Simulation summary

## monoclinic aluminum bromide (space group C2/m)
r²SCAN+D3(BJ) results
atomic volume: 27 A^3/atom
measured: AlBr3 (P21/c): volume 34.16 Å³/atom (293 K, diffraction)

## tetragonal CsAgCdTe$_2$ (space group I-4m2)
r2SCAN meta-GGA results
atomic volume: 34 A^3/atom

## ramsdellite TiO2 (space group Pnma)
rigid-ion Morse (force field) results
atomic volume: 11 A^3/atom
measured: volume 11.43 Å³/atom (diffraction)

## tetragonal NbW (space group P4/nmm)
PET-OMAD-S (machine-learned potential) results
atomic volume: 17 A^3/atom

## monoclinic silicon disulfide (space group C2/c)
PET-OMat-S+D3(BJ) (machine-learned potential) results
atomic volume: 24 A^3/atom
measured: SiS2 (I-42d): volume 21.34 Å³/atom (diffraction)

## cubic La$_2$IrPd (space group Fm-3m)
PET-OMAD-S (machine-learned potential) results
atomic volume: 23 A^3/atom

## orthorhombic TaMo$_7$W (space group Imm2)
DFT (PBEsol) results
atomic volume: 16 A^3/atom

## monoclinic Ca$_2$Pd$_2$SnGe$_3$ (space group Cm)
DFT (PBEsol) results
atomic volume: 20 A^3/atom

## Pt2CoNi3Cu6 (space group Cm)
EAM (force field) results
atomic volume: 12 A^3/atom

## tetragonal Pd$_8$Sn (space group I4/mmm)
vdW-DF-C09 results
atomic volume: 15 A^3/atom

## monoclinic potassium hexabromoiridate(IV) (space group C2/m)
SevenNet-0 (machine-learned potential) results
atomic volume: 34 A^3/atom

## monoclinic Cu$_3$Ag$_3$Sn$_2$Sb$_2$ (space group Pm)
HSE06 hybrid DFT results
atomic volume: 20 A^3/atom